First-principles data

CsCl-type AgBr by PET-MAD-S 1.6 (machine-learned potential) => mean atomic volume 23.0 Å³ per atom [expt.: AgBr (Fm-3m): volume = 24.04 Å³/atom (diffraction)]
Al₂NP [P3m1], -1% biaxial strain parallel to (0001) by AM05 => E_strained − E_unstrained 2.137 meV/atom, mean in-plane stress σ_∥ (positive = tensile) -2.092 GPa
Ti2CN [Pmm2], +1.6% uniaxial strain along [010] by PBE => electronic density of states near the Fermi level (within about 0.2 eV) 0.738 states/eV per atom, Fermi velocity averaged over the Fermi surface 2.258 10⁵ m/s, E_strained − E_unstrained 3.189 meV/atom, stress along the uniaxial loading direction (positive for tension) 5.953 GPa
ScYN2 [P4/mmm] by HSE06 => theoretical E_g^dir 0.956 eV
ordered MoS₁.₅Se₀.₅, ultrathin sheet, biaxial strain ε_∥ = -1.2% by HSE06@PBE => theoretical E_g^dir 2.207 eV
YLa [P-6m2], at a pressure of 4 GPa by PBEsol => theoretical electronic band gap 0.00 eV [expt.: YLa (phase not stated) at ambient pressure: band gap = 0 eV (a metal, no gap)]
SnRh₂Ir [I4/mmm], +1.2% strain applied along the [001] axis by MACE-MPA-0 (machine-learned potential) => E_strained − E_unstrained 1.270 meV/atom, stress along the uniaxial loading direction (positive for tension) 2.235 GPa
ReSTe [P-6m2], at a pressure of 8 GPa by PBE+D3(BJ) => mean atomic volume 18.0 Å³ per atom [expt.: ReSTe (F-43m) at ambient pressure: volume = 21.19 Å³/atom (diffraction)]